First-principles data

Ti$_{2}$Si in I4/mcm, #140 by r2SCAN -> energy of the cheapest swap of two unlike atoms 3.92 eV
LiY$_{3}$Al$_{2}$ in P-3m1, #164, elements: metals by r2SCAN -> energy of the cheapest swap of two unlike atoms 0.32 eV
LiMgPdSn-type VFeCoSi by r2SCAN -> net moment 0.50 μB/atom; vs observed: VFeCoSi (alloy, Fm-3m): saturation moment per atom 0.525 μB (film, 10 K, saturation magnetisation)
TaNi$_{5}$ in Cmmm, #65, (010) face, spin-restricted by r2SCAN -> work function 4.39 eV
Y5CS4 in I4/m by r2SCAN+rVV10 -> density 4.82 g/cm³, energy above competing phases 20 meV/atom, cohesive energy 6.21 eV/atom, states at Fermi level 0.35 per eV per atom
LuFeC$_{2}$ in Amm2, #38 by r2SCAN -> surface energy of the lowest termination of the easiest face 1.67 J/m², work function of the lowest termination of the easiest face 3.56 eV
Tb$_{2}$PdGe$_{2}$ in C2/m, #12 by r2SCAN+rVV10 -> volume 20.6 Å³/atom
LaSbS$_{3}$ in Pnma, #62 by r2SCAN+rVV10 -> shear modulus 31 GPa, Young's modulus 80 GPa
HgCd4S5 in R3m, start: r²SCAN by G₀W₀@r2SCAN -> least direct gap by G0W0 from r2SCAN 1.72 eV, excess of the least direct gap over the band gap by G0W0 from r2SCAN 0.00 eV
Ni$_{3}$GeS in Pmc2$_{1}$, #26, (010) face by r2SCAN -> adsorption energy of H2O by r2SCAN -0.67 eV, adsorption energy of NH3 by r2SCAN -1.07 eV, adsorption energy of H2O less that of NH3 by r2SCAN 0.394 eV
KLaSi(CN$_{2}$)$_{4}$ in P2$_{1}$2$_{1}$2, #18 by DD-r2SCANH with spin-orbit coupling -> excess of the least direct gap over the band gap by DD-r2SCANH 0.00 eV
SnP$_{2}$O$_{6}$ in Pbca, #61 by G0W0 with spin-orbit coupling -> theoretical band gap 6.40 eV
Ti$_{4}$AlN$_{2}$ in Cmcm, #63 by r2SCAN -> density 4.67 g/cm³, energy above competing phases 73 meV/atom, cohesive energy 5.85 eV/atom, states at Fermi level 0.46 per eV per atom
AgZnGaS$_{3}$ in Cm, #8 by r2SCAN+rVV10 -> energy of the cheapest swap of two unlike atoms 0.20 eV
AgIn$_{3}$Sb$_{2}$Te$_{2}$ in P-4m2, #115, H$_{i}$ center by the study of a defect (r2SCAN+rVV10, against HSE06's band edges) -> defect's formation energy in mid-gap, under the growth that favours it 1.48 eV
Sb2Te3 in C2/m by r2SCAN+rVV10 -> volume 33.2 Å³/atom; vs observed: Sb2Te3 (R-3m): volume 31.24 Å³/atom (diffraction)
hexagonal ZnTe in P6$_{3}$mc, #186, (11-20) face by r2SCAN+rVV10 -> surface energy 0.40 J/m2; vs observed: ZnTe (F-43m): surface energy 0.56 J/m² ((110) face, fracture energy, fracture experiments)
TlTaS$_{3}$ in Pnma, #62 by HSE06 with spin-orbit coupling where it matters, averaged at 300 K, over all directions -> mean hole mass in HSE06 1.02 mₑ
RbCuSe4 in P212121, (001) surface by r2SCAN+rVV10 -> ionization energy 4.10 eV
CuGa$_{2}$AsSe$_{2}$ in I-4m2, #119, (001) face by r2SCAN -> ionization energy 4.87 eV
Ba$_{7}$La$_{16}$Cu$_{4}$Pt$_{4}$VO$_{40}$ in C2, #5 by r2SCAN+U -> shear modulus 49 GPa, Young's modulus 130 GPa
PbSnTe$_{2}$ in P4/mmm, #123, H$_{i}$ center by the study of a defect (r2SCAN+rVV10, against HSE06's band edges) -> defect's formation energy in mid-gap, under the growth that favours it 1.34 eV
brucite (Mg(OH)$_{2}$), scheme: MBD-FI, parts: layers by HSE06 without dispersion (on r2SCAN+rVV10's structures) -> exfoliation energy in HSE06 without a dispersion term 9.1 meV/Å²
CrB-type PrNi by r2SCAN, from the Fermi surface -> mean plasma frequency 4.33 eV
diamond (C) by HSE06 -> theoretical least direct gap 6.99 eV; vs observed: smallest direct gap 7.3 eV (diamond, 298 K)
Zr$_{2}$N in P4$_{2}$/mnm, #136 by r2SCAN+rVV10 -> bulk modulus 187 GPa
AlZr$_{3}$N$_{2}$ in P6$_{3}$/mmc, #194 by PBEsol -> volume 14.6 Å³/atom
CuGeSiP3 in Cm, (010) surface by LDA -> work function 5.31 eV
two-layer pseudowollastonite (CaSiO3) in C2/c by HSE06 -> theoretical band gap 6.52 eV
MgIr$_{4}$B$_{4}$ in P4$_{2}$/n, #86, (150) face by r2SCAN -> surface energy 1.51 J/m2
Ag$_{2}$HgSnSe$_{3}$S in Cm, #8 by HSE06 with spin-orbit coupling where it matters, at 300 K -> density-of-states mass of the holes in HSE06 0.64 mₑ
LaNiB$_{3}$O$_{7}$ in Cmme, #67 by r2SCAN -> energy of formation -2.71 eV/atom